ordered Sc$_{0.8}$Ga$_{0.2}$N (C2/m, monoclinic) by DFT (PBEsol) -> lattice parameter a 10.34 Å, unit-cell parameter b 3.131 Å, lattice parameter c 7.644 Å, density 4.898 g/cc, average nearest-neighbor distance 2.195 Å, lattice angle β of the conventional cell 118.8 deg
rutile GeO$_2$ (P4$_2$/mnm, tetragonal) by DFT-LDA -> lattice parameter a 4.390 Å, lattice parameter c 2.875 Å, density 6.272 g/cc, average nearest-neighbor distance 1.876 Å, minimum atomic pair distance r$_{min}$ 1.876 Å; vs experiment: a = 4.395, c = 2.859 Å (rutile), density 6.239 g/cm³ (tetragonal, 298 K)
ordered Cd$_{0.5}$Zn$_{0.5}$O (P3m1, trigonal), at a (0001) biaxial strain of -0.75%, indices referred to the ordered structure's axes by DFT (PBEsol) -> lattice parameter a 3.354 Å, lattice parameter c 5.677 Å
hcp Ir (P63/mmc), Mn substituting for Ir, 4.17% Mn by DFT (PBE) -> lattice parameter a 2.745 Å, lattice parameter c 4.442 Å, ⟨d⟩ from the doped site to its 12 NNs 2.717 Å, volumetric strain based on volume per atom -0.626 %
As2Sb2SeTe5 (Cm), P substituting for Te (site 3 of 5), 1 in 15 by DFT (PBE) -> lattice parameter a 7.186 Å, unit-cell parameter b 4.143 Å, lattice parameter c 20.25 Å, ⟨d⟩ from the doped site to its 6 NNs 2.901 Å, volumetric strain based on volume per atom -2.461 %
BiSbTe3 (R3m) by PBE+D3(BJ) -> lattice parameter a 4.323 Å, lattice parameter c 29.97 Å, density 7.330 g/cc, average nearest-neighbor distance 3.058 Å, average interlayer distance d 9.989 Å
TiYSi (P4/nmm, tetragonal) by DFT (PBEsol) -> lattice parameter a 3.992 Å, lattice parameter c 7.506 Å; vs experiment: a = 4.029 Å (powder X-ray diffraction)
CoNiSi4 (Pmmn), Sb substituting for Si (10-fold site), 1 in 16 by DFT (PBEsol) -> lattice parameter a 3.816 Å, unit-cell parameter b 5.378 Å, lattice parameter c 7.666 Å, ⟨d⟩ from the doped site to its 10 NNs 2.634 Å, volumetric strain based on volume per atom 3.683 %